DFT results

BiCe2O2 (I4/mmm) (+3% (100) biaxial strain) was studied in GGA-PBE, where its density of states within about 0.2 eV of the Fermi level equals 2.421 states/eV per atom, its spin polarisation near the Fermi level equals 91.09 % and its largest spin moment on one atom equals 0.591 μB.
K4CrPtF12 (R-3m) (+1.5% biaxial strain in the (0001) plane, other dimensions held) was studied in GGA-PBE, where its mean distance to the nearest neighbour equals 2.148 Å, its shortest distance from F to its first shell of neighbours equals 1.845 Å and its longest distance from F to its first shell of neighbours equals 1.964 Å.
Within MACE-MPA-0 (machine-learned potential), ScMo2Cr (P2/m) (+2% biaxial strain in the (100) plane) is found to have an energy relative to the unstrained cell of 8.045 meV/atom and a mean in-plane stress, positive in tension of 3.927 GPa.
Within LDA, Mg2Si (Fm-3m) is found to have a computed band gap of 0.2 eV. Experiment gives it a band gap of 0.78 eV (optical indirect gap).
Within MACE-MPA-0 (machine-learned potential), CaCeO7Zr2 (Imma) (+3% (100) biaxial strain) is found to have a volume of 14 Å³/atom.
Within GGA-PBEsol, NiSbYb (F-43m) is found to have an elastic constant C44 of 25.79 GPa, a Poisson's ratio (Hill average) of 0.294, a longitudinal speed of sound in a polycrystal of 3.718 km/s, a transverse speed of sound in a polycrystal of 2.010 km/s and an elastic Debye temperature of 244.1 K.
Within PET-MAD-S 1.6 (machine-learned potential), TiNbCuAl5 (P4/mmm) (-2% biaxial strain in the (001) plane) is found to have an energy relative to the unstrained cell of 11.06 meV/atom and a mean in-plane stress, positive in tension of -6.110 GPa.
AgAlLi2 (F-43m) (lattice fixed to that of Li2AgSn) was studied in rev-vdW-DF2, where its density of states within about 0.2 eV of the Fermi level equals 0.364 states/eV per atom and its mean Fermi velocity equals 9.263 10⁵ m/s.
Within GGA-PBEsol, Li4Mg2SiSn (Cmm2) is found to have a longest distance from Si to its first shell of neighbours of 3.434 Å.
Within HSE06@PBE, MoO6W (Amm2) (at a pressure of 3 GPa) is found to have a computed band gap of 3.0 eV.
Within MACE-MPA-0 (machine-learned potential), HfN3TiV (I4mm) (+2.4% (001) biaxial strain) is found to have a volume of 11 Å³/atom.
Within r²SCAN, Nb3Co3SnGeSi2 (Pm) (+2% uniaxial strain along [100], other dimensions held) is found to have a mean distance to the nearest neighbour of 2.392 Å.
Within WC, Bi-I (remark: doubtful: the average over energy may be far from the value at the Fermi level itself, and can even change the other way) is found to have a density of states within about 0.2 eV of the Fermi level of 0.080 states/eV per atom.
CaCdGeP2 (P63mc) (+2% [11-20] uniaxial strain, lateral dimensions fixed) was studied in SevenNet-l3i5 (machine-learned potential) (remark: without LO-TO splitting), where its top optical phonon equals 263 cm-1.
Within GFN1-xTB (tight binding), anti-rutile NTi2 (under uniaxial strain of +1.5% in the [100] direction) (remark: without LO-TO splitting) is found to have a top optical phonon of 357 cm-1.
Within HSE06@PBE, clinopyroxene GeMgO3 (at a pressure of 4.5 GPa) is found to have a computed smallest direct gap of 4.437 eV. As measured, GeMgO3 (Pbca) at ambient pressure has an optical gap of 5.68 eV (polycrystal, 295 K, diffuse reflectance).
Mg4HfN4 (P-43m) was studied in GGA-PBEsol, where its volume equals 13 Å³/atom.
Within PET-OMat-S (machine-learned potential), α-quartz SiO2 (P3121) is found to have an elastic constant C44 of 54.10 GPa, a Poisson's ratio (Hill average) of 0.095, a longitudinal speed of sound in a polycrystal of 6.183 km/s, a transverse speed of sound in a polycrystal of 4.137 km/s and an elastic Debye temperature of 568.1 K. Experimentally, it has a C44 of 58.65 GPa (quartz, single crystal), a Poisson's ratio of 0.08 (quartz), a longitudinal speed of sound of 5970 m/s (quartz, mean over crystal orientations), a transverse speed of sound of 4.05 km/s (Voigt-Reuss-Hill average of measured elastic constants) and a Debye temperature of 563 K (from elastic constants, acoustic-resonance spectroscopy).
Within GFN1-xTB (tight binding), Al3As2P (I-4m2) (under uniaxial strain of -1.5% in the [100] direction) is found to have an energy relative to the unstrained cell of 1.375 meV/atom and a uniaxial stress, positive in tension of -1.370 GPa.
Within GGA-PBE, Ca2TiSnO6 (P4/mmm) is found to have a volume of 13 Å³/atom.
Rb2Co2Si2O7 (P-31m) was studied in PBE+U, where its lattice constant a equals 5.230 Å and its lattice constant c equals 6.728 Å.
SiGe (Pmma) (-1% biaxial strain in the (001) plane) was studied in PET-OMat-S (machine-learned potential) (remark: without LO-TO splitting), where its top optical phonon equals 475 cm-1. In experiments on Si0.5Ge0.5 (diamond-type random alloy, Fd-3m), the highest zone-centre phonon is 490 cm⁻¹ (film, 300 K, Raman scattering).
MgCdHgTe3 (P3m1) was studied in GGA-PBE, where its hole mass (harmonic mean over directions) equals 0.108 m_e.
CrMoN6Ti4 (C2/m) was studied in GGA-PBE, where its density of states within about 0.4 eV of the Fermi level equals 0.445 states/eV per atom, its spin polarisation near the Fermi level equals 1.78 % and its largest spin moment on one atom equals 2.121 μB.
Within LDA, CuInTe2 (I-42d) is found to have a volume of 28 Å³/atom. Experiment gives it a volume of 29.33 Å³/atom (diffraction).
Within GGA-PBEsol, wurtzite GaSb (-0.5% (0001) biaxial strain) is found to have a lattice constant a of 4.286 Å, a lattice constant c of 7.111 Å, a density of 5.622 g/cm³, a mean distance to the nearest neighbour of 2.634 Å, a shortest distance from Ga to its first shell of neighbours of 2.634 Å and a longest distance from Ga to its first shell of neighbours of 2.653 Å. Experiment gives unstrained GaSb (F-43m) a density of 5.6 g/cm³.
Ba2LaO6Ru (P-1) (at a pressure of 5 GPa) was studied in GGA-PBE, where its largest spin moment on one atom equals 1.982 μB and its enthalpy relative to the R-3 structure equals -0.040 meV/atom. As measured, Ba2LaO6Ru (P-1) at ambient pressure has an ordered moment of 1.96 μB (powder, for Ru, neutron diffraction).
Mo5N6Zr (C2/m) (+3% (010) biaxial strain) was studied in GGA-PBEsol, where its density of states within about 0.4 eV of the Fermi level equals 0.436 states/eV per atom and its mean in-plane stress, positive in tension equals 19.91 GPa.
Within SevenNet-0 (machine-learned potential), In2Cd3SnO8 (Cm) is found to have an energy of formation of -1.3 eV/atom.
Within rSCAN, KSrVO4 (Pnma) (+3% biaxial strain in the (100) plane) (remark: doubtful) is found to have a mean electron mass of 5.16 m_e.
Within LDA, CoTi (P4/mmm) (at a pressure of 9 GPa) is found to have a net moment of 0.0 μB/atom.
Within PET-OMat-S (machine-learned potential), Sc2GaAlO6 (Cm) (+2.4% biaxial strain in the (100) plane) is found to have an energy relative to the unstrained cell of 6.771 meV/atom and a mean in-plane stress, positive in tension of 3.944 GPa.